Calculated properties

PET-MAD-S 1.6 (machine-learned potential) predicts that ordered Ge0.5Si2.5N4 [Pm] has a volume of 10.7 Å³ per atom.

MACE-MPA-0+D3(BJ) (machine-learned potential) gives trigonal Te [P3_121] (-0.75% [11-20] uniaxial strain) (remark: doubtful: it relaxed to a cell whose proportions differ from the given one's by over 8%) a volume of 30.8 Å³ per atom. Measurements on unstrained Te (P3121) find a volume of 34.00 Å³/atom (diffraction).

PBE predicts that SrGaGeH [P3m1] (-1% equibiaxial strain in (10-10)) has a volume of 19.5 Å³ per atom.

LDA predicts that PbRu2SnO6 [P4/mmm] (at 2 GPa) has a volume of 11.6 Å³ per atom.

PET-MAD-S 1.6+D3(BJ) (machine-learned potential) predicts that H2SeO3 [P1] has a volume of 10.8 Å³ per atom.

rev-vdW-DF2 predicts that TiSSe [P-6m2] (P-6m2 atomic arrangement with 0% mixed pairs) has a volume of 20.5 Å³ per atom.

PBE gives TaNbN2 [Cm] a volume of 10.9 Å³ per atom.

PBE predicts that MoTi2C2Si [P-6m2] has a volume of 12.0 Å³ per atom.

MEAM (force field) gives PdNi3 [Cmmm] (+1% uniaxial strain along [001]) a volume of 12.2 Å³ per atom.

LDA gives orthorhombic MgGeN2 (+2% equibiaxial strain in (100)) a volume of 11.8 Å³ per atom.

PET-OMat-S (machine-learned potential) predicts that V2Al [P4_2/mnm] (-2.4% equibiaxial strain in (001)) has a volume of 13.7 Å³ per atom.

GFN1-xTB (tight binding) predicts that HfTi3O8 [Cmmm] (+1.5% biaxial strain in the (010) plane) has a volume of 9.9 Å³ per atom.

PBEsol gives double perovskite Cs2NaScCl6 a volume of 28.2 Å³ per atom.

MACE-MPA-0 (machine-learned potential) gives CuMnSb [I-4m2] (-1% biaxial strain in the (001) plane) a volume of 18.9 Å³ per atom.

Buckingham (force field) gives TiO2 [P3_121] a volume of 21.4 Å³ per atom. As measured, TiO2 (P42/mnm) has a volume of 10.41 Å³/atom (diffraction).

PBEsol predicts that ordered Mg0.5Zn0.5O [R3m] (under an applied pressure of 8 GPa) has a volume of 11.3 Å³ per atom.

PBEsol gives orthorhombic tridymite (SiO2) [C222_1] (-0.75% [100] uniaxial strain) a volume of 15.2 Å³ per atom. Experiment gives unstrained SiO2 (C2221) a volume of 15.08 Å³/atom (diffraction).

r2SCAN gives In2GaP2As [Imm2] a volume of 24.7 Å³ per atom.

MACE-MPA-0 (machine-learned potential) gives In2GaAs3 [I-4m2] a volume of 27.8 Å³ per atom.

PBEsol gives BaSrZrTiO6 [Pmm2] a volume of 13.3 Å³ per atom.

r2SCAN predicts that Au3Cu3Sn2 [P-6m2] has a volume of 17.0 Å³ per atom.

PBEsol predicts that Ga2AlN3 [P3m1] has a volume of 11.1 Å³ per atom.

r2SCAN predicts that Rh [Fm-3m] has a volume of 14.0 Å³ per atom. Experiment gives Rh (Fm-3m) a volume of 13.75 Å³/atom (diffraction).

MACE-MPA-0 (machine-learned potential) predicts that Al5P3As2 [R3m] (-1% uniaxial strain along [0001]) has a volume of 21.6 Å³ per atom.

r2SCAN gives TiMo [Cmmm] a volume of 15.9 Å³ per atom.

r2SCAN+rVV10 predicts that 1T-TaSe2 has a volume of 22.3 Å³ per atom. Measurements on TaSe2 (P63/mmc) find a volume of 21.67 Å³/atom (diffraction).

PBE gives Ti2HgC2 [P4mm] (-1.5% uniaxial strain along [110]) a volume of 17.0 Å³ per atom.

GFN1-xTB (tight binding) predicts that ordered Si0.5Ge0.5 [R-3m] has a volume of 23.2 Å³ per atom.

PET-OMAD-S (machine-learned potential) gives TaNb3CN3 [Pmm2] (-1% [001] uniaxial strain) a volume of 10.7 Å³ per atom.

optB88-vdW gives LaYAl2O6 [P-3m1] a volume of 13.0 Å³ per atom.

optB88-vdW gives graphite (C) [P63/mmc] (+1% biaxial strain in the (0001) plane) a volume of 8.9 Å³ per atom. In experiments on unstrained C (P63/mmc), the volume is 8.82 Å³/atom (diffraction).

RPBE gives GaSb [P4/mmm] a volume of 26.0 Å³ per atom.